crystal, case, method, volume [Å³/atom], experimental value
B3 aluminium antimonide, "biaxial ε_∥ = +1.5%, (001) plane", DFT (PBEsol), 30, unstrained AlSb (F-43m): volume 28.86 Å³/atom (diffraction)